Simulation summary

DFT (PBE) gives BiCd$_{2}$Ba$_{2}$AsF$_{2}$ (space group P4mm) ((1+1) SL) a bulk modulus of 39 GPa.
PBE+D3(BJ) gives a nanosheet of TiS$_{2}$ (2L, θ = 180°, S atop Ti) (remark: doubtful) a density of states within about 0.2 eV of the Fermi level of 0.141 states/eV per atom.
r2SCAN meta-GGA gives MgSc2O4 (space group I4/mmm) a formation energy of -3.2 eV per atom.
revPBE gives tetragonal ordered Ga0.5Al0.25In0.25P (space group No. 111) (superlattice, 1/1 stacking) a volume of 22 Å³ per atom.
DFT (PBE) predicts that CaSrH$_{4}$ (space group P4/nmm) ((2+2) SL) has a volume of 15 Å³ per atom.
rev-vdW-DF2 predicts that a sheet of WSeTe (two layers, turned 180°, Te over W) has a calculated band gap of 0.8 eV.
WC predicts that Al$_{4}$SbAsBi$_{2}$ (space group P$\bar{4}$m2) ((1+1) SL) has an electron effective mass of 0.04 electron masses.
As measured, Ru (P63/mmc) has a volume of 13.55 Å³/atom (diffraction). MACE-MPA-0 (machine-learned potential) predicts that Ru (space group Fm$\bar{3}$m) has a volume of 14 Å³ per atom.
HSE06 hybrid DFT gives a sheet of Cd2PCl (two layers, parallel, Cd over Cd) (remark: doubtful) an ionization energy of 4.9 eV.
DFT (PBE) gives CoFeB$_{2}$ (space group Pmn2$_{1}$) a volume of 8 Å³ per atom.
DFT (PBE) predicts that Cu$_{4}$YCeSi$_{2}$Ge$_{2}$ (space group P4mm) ((1+1) SL) has a density of 6.789 g/cm³, a mean distance to the nearest neighbour of 2.538 Å, a lattice constant a of 4.071 Å, a lattice constant c of 10.10 Å, a mean distance from Ce to its 16 nearest neighbours of 3.194 Å and a mean distance from Y to its 16 nearest neighbours of 3.173 Å.
Measurements on Ag2Se (P212121) find a band gap of 0.08 eV (293 K). HSE06 hybrid DFT gives Ag$_{2}$Se (space group Fm$\bar{3}$m) a calculated band gap of 0.0 eV.
PBE+D3(BJ) predicts that a nanosheet of Bi$_{2}$Se$_{2}$Te (2L, θ = 180°, Se atop Te) has a calculated band gap of 0.8 eV.
When GaLiS2 (orthorhombic Pna21) is measured, the band gap is 4.15 eV (single crystal, optical absorption). PBE+D3 predicts that GaLiS$_{2}$ (space group P$\bar{3}$m1) has a calculated band gap of 1.4 eV.
r2SCAN meta-GGA predicts that Hg$_{2}$CdMgTe$_{4}$ (space group Pm) ((1+1) SL) (remark: doubtful: it includes the strain energy of another functional's geometry) has a formation energy of -0.5 eV per atom.
PBEsol+D3 predicts that a nanosheet of BiSbSeTe$_{2}$ (parallel-stacked bilayer, Te on top of Te) (remark: doubtful) has an ionization energy of 4.8 eV.
PBE+D3(BJ) gives SnGeS2Se2 (space group P3m1) (2 + 2 superlattice) a density of 5.118 g/cm³, a mean distance to the nearest neighbour of 2.568 Å, a lattice constant a of 3.639 Å, a lattice constant c of 23.39 Å, a mean distance from Sn to its 6 nearest neighbours of 2.627 Å and a mean distance from Ge to its 6 nearest neighbours of 2.536 Å.
revPBE+D3(BJ) gives a nanosheet of Bi$_{2}$S$_{3}$ (untwisted bilayer, S over a subsurface S site of the other layer) an electron affinity of 5.2 eV.
When Cu3Se2 (P-421m) is measured, the formation enthalpy is -94.6 kJ/mol (powder, 298.15 K, EMF). r2SCAN meta-GGA gives Cu$_{3}$Se$_{2}$ (space group P4mm) (remark: doubtful: it includes the strain energy of another functional's geometry) a formation energy of -0.1 eV per atom.
PET-OMat-S (machine-learned potential) predicts that Cs$_{2}$Se (space group Fm$\bar{3}$m) has a volume of 52 Å³ per atom.
DFT (PBE) gives Cu$_{2}$NiCo (space group P2/c) ((2+2) SL) a formation energy of 0.0 eV per atom.
rSCAN predicts that GaInSb$_{2}$ (space group P3m1) (remark: doubtful: it includes the strain energy of another functional's geometry) has a formation energy of -0.2 eV per atom.
PBE+D3(BJ) predicts that SbAsS$_{2}$I$_{2}$ (space group P2$_{1}$/m) ((2+2) SL) has a hole mass (harmonic mean over directions) of 0.522 m_e.
DFT (PBEsol) predicts that OsRu (space group P$\bar{6}$m2) ((3+3) SL) has a resistivity times mean free path, ρλ (along c) of 4.452 10⁻¹⁶ Ω m².
PBE+D3(BJ) predicts that a nanosheet of VS$_{2}$ (2L, θ = 180°, S atop S) has a density of states within about 0.2 eV of the Fermi level of 0.698 states/eV per atom and a binding energy of the two layers of 0.397 J/m².
HSE06 hybrid DFT predicts that a nanosheet of Y$_{2}$Te$_{2}$Se (2L, θ = 180°, Te atop Te) has a calculated smallest direct gap of 1.915 eV.
PBE+D3(BJ) gives Al2Ga2SbAs3 (space group R3m) (remark: doubtful: it includes the strain energy of another functional's geometry) a formation energy of -0.3 eV per atom.
PBE+D3(BJ) gives a nanosheet of GaInS$_{2}$ (remark: doubtful) an electron affinity of 4.2 eV.
SCAN predicts that a nanosheet of GaS has an ionization energy of 6.5 eV.
r2SCAN meta-GGA predicts that TiNbSr$_{2}$O$_{6}$ (space group P4/mmm) has a density of states within about 0.4 eV of the Fermi level of 0.193 states/eV per atom.
PET-OMAD-S (machine-learned potential) predicts that WGeSi (space group I4mm) has a volume of 14 Å³ per atom.
DFT-LDA predicts that a nanosheet of Sc$_{2}$SeTe$_{2}$ (2L, θ = 180°, Te atop Se) (remark: doubtful) has an electron affinity of 5.3 eV.